Simulation summary

compound, space group, case, method, volume [A^3/atom], lab value
KSc4As2Te3, #194, -, r²SCAN, 25.8, -
CaHgO2, #166, -, r²SCAN, 17.2, -
Cs2Ba2Te3, #199, -, r2SCAN+rVV10, 43.5, -
TaIr7, P4/mmm, no spin, r²SCAN, 14.5, -
Pb4ZrTiO12, #65, -, r2SCAN+rVV10, 13.1, -
Sr5Pt2Ag2Sb4Cl2, #166, -, r2SCAN+rVV10, 27.4, -
SnMoO4, #198, -, r²SCAN, 16.4, -
CaNiSi2, Cmcm, -, PBEsol, 16.4, -
TiTaCo2SiP, #115, -, r2SCAN+rVV10, 13.8, -
BP, #186, -, HSE06, 11.6, BP (F-43m): volume = 11.77 Å³/atom (diffraction)
Hf8Si8PSe3S4, #99, -, r²SCAN, 17.2, -
Pa3C2As, #194, -, r²SCAN, 19.0, -